Computed values

A phosphorus atom occupying a carbon lattice site (PC) (next to 3 Hf and 3 Zr) in Zr3Hf2C2N3 (R3m, No. 160) (substituted fraction x = 1/8) was studied in r2SCAN, where its lattice constant a equals 3.286 Å, its lattice constant c equals 40.23 Å, its mean distance from the doped site to its 6 nearest neighbours equals 2.450 Å and its change in volume per atom equals 2.045 %.

A neutral Cu-on-Ni antisite in V2NiCu (P4/mmm) (36-atom cell, from the pure elements) was studied in PBEsol, where its formation energy equals 0.62 eV.

A neutral magnesium vacancy (VMg) (site 1 of 3) in Al2Mg6Sr (P4/mmm, No. 123) (72-atom simulation cell, with respect to the elemental phases) was studied in MACE-MPA-0 (machine-learned potential), where its formation energy equals 1.00 eV.

A neutral zinc vacancy (VZn) in Ga2Zn3Se6 (R3, No. 146) (supercell size: 44 atoms) was studied in r2SCAN+D4, where its calculated widest gap near the Fermi level equals 0.927 eV and its calculated gap between filled and empty levels equals 0.927 eV.

Within HSE06, an antimony atom occupying a gallium lattice site (SbGa) in rock salt GaN (Fm-3m, No. 225) (substituted fraction x = 1/27) is found to have a calculated widest gap near the Fermi level of 1.278 eV and a calculated gap between filled and empty levels of 0.455 eV. Experiment gives undoped GaN (2H, P63mc) a band gap of 3.39 eV (direct).

A gallium atom occupying an aluminum lattice site (GaAl) in AlCu6Ti (Pmm2, No. 25) (substituted fraction x = 1/4) was studied in SG4 (remark: doubtful: it includes the strain energy of another functional's geometry), where its substitution energy equals 0.37 eV.

A neutral sulfur vacancy (VS) in chalcopyrite TlCuS2 (I-42d, No. 122) (32-atom simulation cell, with respect to the elemental phases) was studied in r2SCAN, where its formation energy equals 0.92 eV.

Within r2SCAN, a thin film exposing the (101) face of In3Sr2Ba (~8 Å thick ({310} of the parent cubic lattice), outermost In replaced by Al) is found to have a calculated band gap of 0.00 eV.

CuCNS (P63mc) was studied in PBEsol, where its calculated widest gap near the Fermi level equals 1.892 eV and its calculated gap between filled and empty levels equals 1.892 eV. Measurements on it find a band gap of 3.6 eV.

Within r2SCAN+SOC, Ge substituting for Al in PtZn2Al (P63/mmc) (1 in 8) is found to have a density of states within about 0.4 eV of the Fermi level of 0.196 states/eV per atom.

Al3Ag4 (C2/m, No. 12) was studied in PBEsol, where its lattice constant a equals 12.07 Å, its lattice constant b equals 2.866 Å, its lattice constant c equals 7.148 Å, its density equals 7.527 g/cm³, its mean distance to the nearest neighbour equals 2.731 Å and its β of the conventional cell equals 113.9 °.

Within BEEF-vdW, a neutral palladium vacancy (VPd) (14-fold site) in Pd5La2Ge2 (P4/mmm, No. 123) (36-atom simulation cell, with respect to the elemental phases) (remark: doubtful: it includes the strain energy of another functional's geometry) is found to have a formation energy of 1.72 eV.

Within MACE-MPA-0 (machine-learned potential), the (100) surface plane of MgCaP (I4/mmm, No. 139) (8.2 Å thick layer) is found to have a surface energy of 0.80 J/m2.

Al5NiPd4 (P4/mmm, No. 123) was studied in r2SCAN, where its formation energy equals -0.85 eV/atom.

Within HSE06, a silver atom occupying a calcium lattice site (AgCa) in K2NiF4-type Ca2SiO4 (I4/mmm, No. 139) (substituted fraction x = 1/10) is found to have a calculated widest gap near the Fermi level of 4.794 eV, a calculated gap between filled and empty levels of 0.517 eV, a net spin moment of the cell of 1 μB and a largest spin moment on one atom of 0.385 μB.

Neutral antisite phosphorus on the arsenic sublattice (PAs) (next to 2 Al and 2 In) in AlIn5P4As2 (Pm, No. 6) (24-atom simulation cell, with respect to the elemental phases) was studied in HSE06 (remark: doubtful: it includes the strain energy of another functional's geometry), where its formation energy equals 0.00 eV.

Ga2Al2PSb3 (Pmm2) was studied in r2SCAN, where its mean electron effective mass equals 0.14 m_e.

Within PBEsol, neutral antisite iron on the platinum sublattice (FePt) in Ni5PdPtFe (P4/mmm, No. 123) (supercell size: 32 atoms) is found to have a density of states within about 0.4 eV of the Fermi level of 1.093 states/eV per atom, a spin polarisation near the Fermi level of -46.35 %, a net spin moment of the cell of 28.57 μB and a largest spin moment on one atom of 3.020 μB.

An antimony atom occupying a bismuth lattice site (SbBi) in Bi2Sr2O5 (P21/c, No. 14) (substituted fraction x = 1/8) was studied in HSE06, where its substitution energy equals -0.70 eV.

A two-dimensional crystal of Pd2GeO6 (C2/m, No. 12) (number of layers: 1) was studied in HSE06+D3(BJ), where its ionization energy equals 9.42 eV.

Zn3CdS3Se (Cm, No. 8) was studied in PBEsol, where its hole mass (harmonic mean over directions) equals 0.358 m_e, its shear modulus (Hill average) equals 26.90 GPa, its Young's modulus (Hill average) equals 71.51 GPa, its Poisson's ratio (Hill average) equals 0.329 and its longitudinal speed of sound in a polycrystal equals 4.733 km/s.

The (100) surface plane of NbZrNO3 (P21, No. 4) (5.0 Å thick layer) was studied in HSE06, where its calculated smallest direct gap equals 3.826 eV.

Ca6S5 (C2/m, No. 12) was studied in HISS, where its calculated smallest direct gap equals 1.192 eV.

Within BLYP, PNO (I212121, No. 24) is found to have a calculated widest gap near the Fermi level of 5.393 eV and a calculated gap between filled and empty levels of 5.393 eV.